C16H11ClO in P1, uniaxial strain ε = +0.75% along [010] by PET-OMat-S+D3(BJ) (machine-learned potential) -> volume per atom 10.0 Å3/atom [experimental value: unstrained C16H11ClO (P1): volume 10.22 Å³/atom (100 K, diffraction)]
SeOH2 in Pca21, 6 GPa by PBEsol+D3 -> calculated direct gap Eg,dir 1.853 eV
Pt4SiGe in Pmn21 by DFT-PBEsol -> volume per atom 14.9 Å3/atom
Mg2RuH6 in Fm-3m, 6 GPa by WC -> volume per atom 7.4 Å3/atom
ZnInGaSnN4 in Amm2, Cm site ordering, fraction of unlike pairs = 50% by CAM-B3LYP (remark: doubtful: it includes the strain energy of another functional's geometry) -> configurational energy (Pm ordering taken as zero) 22.55 meV/atom
VMoO5 in P4/n by mBEEF (remark: doubtful) -> largest atomic spin magnetic moment 1.053 μB [experimental value: ordered moment 0.41 μB (for V, 2 K, neutron powder diffraction)]
stannite Cu2HgSnSe4 in I-42m, under biaxial strain of +2% in the (001) plane by DFT-PBEsol -> volume per atom 24.5 Å3/atom [experimental value: unstrained Cu2HgSnSe4 (I-42m): volume 24.25 Å³/atom (diffraction)]
CaMgGe in P-62m, uniaxial strain ε = +0.8% along [0001] by SOGGA11 -> median energy of optical transitions 2.240 eV, strain energy Es 0.230 meV/atom, uniaxial stress (+ tensile, − compressive) 0.630 GPa
Ca2MgZnN in P4/mmm by DFT (LDA) -> heat of formation -0.68 eV atom⁻¹
Ti2FeIr2PdZnGa in I212121, uniaxial strain ε = +2.4% along [100] by hybrid DFT (HSE06) -> net magnetic moment μ 0.23 Bohr magnetons per atom
ScCr2B6 in P6/mmm by hybrid DFT (HSE06) (remark: without LO-TO splitting) -> ω_max(Γ) 920 cm-1
TaNb2MoC4 in Cm by DFT (r2SCAN) -> volume per atom 11.0 Å3/atom
ZrNbMo2Cr4C4 in I4mm by hybrid DFT (HSE06) -> N(E) within ~0.4 eV of EF 0.463 states/eV per atom
ScNi5In2 in I4/mmm, on the lattice of ScPd5In2 by DFT-PBEsol -> N(E) within ~0.2 eV of EF 0.718 states/eV per atom
La2CoO4 in Cmce, ferromagnetic (001) planes stacked antiferromagnetically by DFT-PBEsol -> calculated bandgap 0.00 eV
La2Cu2Au3 in C2/m, 3 GPa by DFT-PBEsol -> calculated bandgap 0.00 eV
K2NaLaF6 in P4/mcc by DFT (r2SCAN) -> electron effective mass m* 0.58 m_e
HgGaCl4 in P-1, uniaxial strain ε = +1.2% along [100] by SCAN+rVV10 -> calculated bandgap 3.16 eV
LuZrNO2 in Imma by B1WC -> calculated bandgap 1.55 eV
Fe2Pt2PdNi2 in C2/m, uniaxial strain ε = +0.5% along [001] by DFT-PBEsol -> maximum distance from Pd to its first-shell neighbors 2.677 Å, average Poisson strain -0.181 %
Cs2NaLi2Br5 in P-1 by DFT (LDA) -> calculated bandgap 4.03 eV
InAl4BAs6 in P3m1 by DFT-PBEsol -> calculated bandgap 0.00 eV
GeBi2Te4 in R3m, R3m site ordering, fraction of unlike pairs = 30% by r²SCAN+rVV10 -> total energy with respect to the R-3m configuration with 40% unlike-atom pairs 6.903 meV/atom
Pd8In2SnPbSb4 in Cmmm by DFT (r2SCAN) -> volume per atom 20.7 Å3/atom